VFe2F6 [P42/mnm] by DFT-r2SCAN → V/N 12.1 Å³ per atom
KAgS [P63/mmc] by DFT-r2SCAN → V/N 24.8 Å³ per atom
HfBaF6 [Cmme] by DFT-HSE06 → V/N 15.1 Å³ per atom
ZrEuN2 [R-3m] by DFT-r2SCAN → V/N 13.9 Å³ per atom
CoFeLu [Imma] by DFT-PBE → V/N 15.2 Å³ per atom
PdK2Br5 [P4/mmm] by r²SCAN+rVV10 → V/N 31.6 Å³ per atom
BiNaS2 [R-3m] by r²SCAN+rVV10 → V/N 23.5 Å³ per atom
Bi2CsO3I [R3m] by r²SCAN+rVV10 → V/N 29.3 Å³ per atom
Be8Zr9Si4Te3 [P-62m] by DFT-r2SCAN → V/N 16.7 Å³ per atom
LaRu3Ge2 [P6/mmm] by DFT-r2SCAN → V/N 17.5 Å³ per atom
Hf6Zr2B3Te6 [R-3m] by r²SCAN+rVV10 → V/N 20.9 Å³ per atom
CuYOS [P4/nmm] by r²SCANh → V/N 15.2 Å³ per atom
TiAgF5 [Imm2] by DFT-r2SCAN → V/N 15.6 Å³ per atom
MoF3 [Pm-3m] by r²SCAN+U → V/N 17.4 Å³ per atom [lab value: volume = 14.81 Å³/atom (diffraction)]
Rb2CO3 [C2/c] by DFT-PBE → V/N 19.0 Å³ per atom [lab value: Rb2CO3 (P21/c): volume = 17.98 Å³/atom (diffraction)]
Ni3Sr [R-3m] by DFT-r2SCAN → V/N 18.0 Å³ per atom
Au2GdLaGe2 [P3m1] by DFT-r2SCAN → V/N 22.7 Å³ per atom
AgMgLiC4 [P2/c] by DFT-r2SCAN → V/N 17.3 Å³ per atom
TiAlCdGdO6 [Pc] by r²SCANh → V/N 10.6 Å³ per atom
RuMo2B2 [P4/mbm] by DFT-r2SCAN → V/N 11.1 Å³ per atom
AlZnOsTa [F-43m] by r²SCANh → V/N 14.8 Å³ per atom
Ni7Hf2Si5 [I4/mmm] by DFT-r2SCAN → V/N 12.5 Å³ per atom
IrNiBa2O6 [C2/m] by r²SCAN+U → V/N 13.6 Å³ per atom
NaGeB3 [Pm] by DFT-r2SCAN → V/N 12.3 Å³ per atom